MgHfO3 (space group R3c) by MVS => theoretical band-gap energy 6.31 eV
cubic Sr2LuAsO6 (space group Fm-3m, cubic) by AM05 => theoretical band-gap energy 3.12 eV
MgSe (space group R3m), -0.8% uniaxial strain along [1-100] by hybrid DFT (HSE06) => theoretical band-gap energy 3.68 eV; vs experiment: unstrained MgSe (zinc blende, F-43m): band gap = 4.05 eV (300 K)
hexagonal YZrB4 (space group P6/mmm, hexagonal) by PET-OMAD-S (machine-learned potential) => volume per atom 10.9 Å³ per atom
Na6OSe2 (space group P-3m1) by hybrid DFT (HSE06) => elastic tensor component C33 53.06 GPa, elastic tensor component C44 22.61 GPa, νH 0.234, longitudinal sound velocity vl (polycrystalline) 4.512 km s⁻¹, polycrystalline transverse sound velocity 2.659 km s⁻¹, elastic-constant Debye temperature TD 322.7 K
tetragonal HfSn2 (space group I4/mmm, tetragonal) by BEEF-vdW (remark: doubtful: it includes the strain energy of another functional's geometry) => formation enthalpy -0.10 eV/atom
2H-NbS2 (space group P63/mmc), +6.75% shear strain between [1-100] and [0001] by GFN1-xTB (tight binding) => theoretical band-gap energy 0.00 eV; vs experiment: unstrained NbS2 (P63/mmc): band gap = 0 eV (a metal, no gap)
rhombohedral BaGeO (space group R-3m, rhombohedral) by DFT (LDA) => volume per atom 23.4 Å³ per atom
tetragonal FePtNi (space group I4mm, tetragonal), (110) biaxial strain, ε = +2.4% by hybrid DFT (HSE06) (remark: doubtful: it relaxed to a cell whose proportions differ from the given one's by over 8%) => volume per atom 13.4 Å³ per atom
rhombohedral LaLiSTe (space group R-3m, rhombohedral), (10-10) biaxial strain, ε = -0.75% by hybrid DFT (HSE06) => frequency of the lowest Γ-point optical mode (negative values denote imaginary frequencies) 52.90 cm^-1
tetragonal Sc2PdSi2 (space group P4/mbm, tetragonal) by PET-OMAD-S (machine-learned potential) => elastic tensor component C44 88.56 GPa, νH 0.231, longitudinal sound velocity vl (polycrystalline) 6.475 km s⁻¹, polycrystalline transverse sound velocity 3.829 km s⁻¹, elastic-constant Debye temperature TD 495.9 K
tetragonal PtPd5As (space group P4/mmm, tetragonal) by LDA+SOC => theoretical band-gap energy 0.00 eV